DFT results

According to DFT (PBEsol), FeCo₉Pt₂ (P3m1) (+3% (112̄0) biaxial strain) has a DOS near E_F (about ±0.4 eV) of 0.989 states/eV per atom, a spin polarization around the Fermi energy of -59.55 %, a largest atomic spin magnetic moment of 2.735 μB, a total energy per atom referenced to zero strain of 26.22 meV/atom and a ⟨σ_∥⟩ (tension positive) of 11.71 GPa.
At the HSEsol level, Ta2TiMo9 (Immm) (on the lattice of Hf2TiMo9) shows a DOS near E_F (about ±0.4 eV) of 0.441 states/eV per atom.
According to hybrid DFT (HSE06), Mo₄VSTe₉ (Cm) has a DOS near E_F (about ±0.4 eV) of 0.223 states/eV per atom.
When MoN (P63mc) is measured, the shear modulus is 190 GPa (ultrasonic sound velocities). At the DFT (PBEsol) level, δ-MoN (P6₃mc) shows a DOS near E_F (about ±0.4 eV) of 0.406 states/eV per atom, a shear modulus (VRH average) of 235.4 GPa, a VRH-averaged elastic modulus E of 581.5 GPa, a c11 of 585.1 GPa, a c12 of 205.3 GPa and a c13 of 241.2 GPa.
At the WC level, La₄Ni₃O₈ (I4/mmm) (under 8 GPa) shows a DOS near E_F (about ±0.4 eV) of 0.404 states/eV per atom.
At the rev-vdW-DF2 level, Nb2MoWSe8 (Pm) (-1% biaxial strain in the (001) plane) shows a DOS near E_F (about ±0.4 eV) of 0.435 states/eV per atom, a total energy per atom referenced to zero strain of 2.847 meV/atom and a ⟨σ_∥⟩ (tension positive) of -2.031 GPa.
According to DFT (r2SCAN), V₃Ni₂ (C2/c) has a DOS near E_F (about ±0.4 eV) of 1.155 states/eV per atom.
At the DFT (r2SCAN) level, WHfO₄ (P2₁3) shows a DOS near E_F (about ±0.4 eV) of 0.347 states/eV per atom.
At the DFT (PBEsol) level, Hf3CuCo2 (P-3m1) shows a DOS near E_F (about ±0.4 eV) of 0.857 states/eV per atom, a spin polarization around the Fermi energy of 0.23 % and a largest atomic spin magnetic moment of 0.533 μB.
At the DFT (r2SCAN) level, W₂VTaS₈ (Imm2) shows a DOS near E_F (about ±0.4 eV) of 0.159 states/eV per atom, a spin polarization around the Fermi energy of -47.13 % and a largest atomic spin magnetic moment of 1.274 μB.
At the DFT (PBEsol) level, Hf₂Zr₅C₃N₄ (R3m) (under 8 GPa) shows a DOS near E_F (about ±0.4 eV) of 0.238 states/eV per atom.
According to OFR2, CrTiN₂ (Pm) (in the unit cell of CrWN₂) has a DOS near E_F (about ±0.4 eV) of 0.337 states/eV per atom and a largest atomic spin magnetic moment of 2.364 μB.
At the DFT (r2SCAN) level, HfZrTi₂Ni₄Si₄ (Cm) (+1.6% uniaxial strain parallel to [100]) shows a DOS near E_F (about ±0.4 eV) of 0.585 states/eV per atom.
According to hybrid DFT (HSE06), Al2TaC2 (Imm2) has a DOS near E_F (about ±0.4 eV) of 0.306 states/eV per atom.
According to AM05, Ta₁₁Cr (Cmmm) (+1.6% (100) biaxial strain) has a DOS near E_F (about ±0.4 eV) of 1.259 states/eV per atom.
According to DFT (PBEsol), PtTe (P4₂/m) has a DOS near E_F (about ±0.4 eV) of 0.247 states/eV per atom.
At the DFT (r2SCAN) level, GeNiSi (Pnma) shows a DOS near E_F (about ±0.4 eV) of 0.298 states/eV per atom.
According to hybrid DFT (HSE06), Ti₉Hg₃CN₂ (P3̄m1) has a DOS near E_F (about ±0.4 eV) of 0.565 states/eV per atom.
According to HISS, IrCo₆Ni₅ (Cmmm) (+1.5% uniaxial strain parallel to [001]) has a DOS near E_F (about ±0.4 eV) of 0.337 states/eV per atom, a spin polarization around the Fermi energy of -38.20 % and a largest atomic spin magnetic moment of 2.102 μB.
At the AM05 level, CMn₂ (C2/m) (90° spiral magnetic order) shows a DOS near E_F (about ±0.4 eV) of 1.096 states/eV per atom and a largest atomic spin magnetic moment of 1.265 μB.
At the DFT (LDA) level, Mn7CuO8 (P4/mmm) (on the lattice of Mg7CuO8) shows a DOS near E_F (about ±0.4 eV) of 0.508 states/eV per atom, a spin polarization around the Fermi energy of 23.78 % and a largest atomic spin magnetic moment of 4.199 μB.
According to LAK, RuGaO₄ (P2₁/c) has a DOS near E_F (about ±0.4 eV) of 0.196 states/eV per atom, a spin polarization around the Fermi energy of 59.26 % and a largest atomic spin magnetic moment of 1.976 μB.
According to BEEF-vdW, Ta2Ni5Pd5 (Pmmm) (-1% uniaxial strain along [010]) has a DOS near E_F (about ±0.4 eV) of 0.793 states/eV per atom, a total energy per atom referenced to zero strain of 0.669 meV/atom and a uniaxial stress (+ tensile, − compressive) of -1.539 GPa.
At the DFT (PBEsol) level, ZrNbZn₆ (Cmmm) (P4/mmm ordering) shows a DOS near E_F (about ±0.4 eV) of 0.520 states/eV per atom.